Calculated properties

Q: What does DFT-r2SCAN give for the (110) surface of MnPtSb (F-43m) (6.6 Å film)?
A: The magnetization M is 1.36 μ_B/atom.

Q: What does MS2 give for a neutral Si_i center in ordered Ge0.625Si0.375 (#25) (32-atom cell, Si-rich) (remark: doubtful: it includes the strain energy of another functional's geometry)?
A: The defect formation enthalpy ΔHf is 4.69 eV.

Q: What does r²SCAN+SOC give for the TaTiC2 (11-20) surface (#166) (7.7 Å film)?
A: The calculated band gap is 0.00 eV.

Task: estimate the DFT-PBEsol result for C14 Mg2Y (P63/mmc).
Answer: cell length a 6.005 Å, unit-cell edge length c 9.736 Å, calculated density 3.005 g/cm3, average nearest-neighbour interatomic distance 3.130 Å and minimum nearest-neighbour distance 2.923 Å
Measurements on it find a = 6.02, c = 9.74 Å (diffraction).

Task: estimate the SevenNet-l3i5 (machine-learned potential) result for the ordered In0.5Ga0.5Sb (11-20) surface (#156) (6.7 Å film).
Answer: surface energy 0.30 J m⁻²

Q: What does DFT-PBE give for the (001) face of stishovite (silicon dioxide) (6.7 Å film) (remark: doubtful: it includes the strain energy of another functional's geometry)?
A: The surface energy is 2.63 J m⁻².
In experiments on SiO2 (phase not stated), the mean surface energy is 0.287 J/m².

Q: What does optB88-vdW give for the AlGaO3 (10-11) surface (#148) (16.1 Å film)?
A: The ionization energy is 7.23 eV.

Task: estimate the DFT-PBEsol result for the FeNi (11-20) surface (#166) (6.2 Å film).
Answer: average nearest-neighbour interatomic distance 2.404 Å, film thickness (nucleus to nucleus) 4.913 Å and minimum nearest-neighbour distance 2.360 Å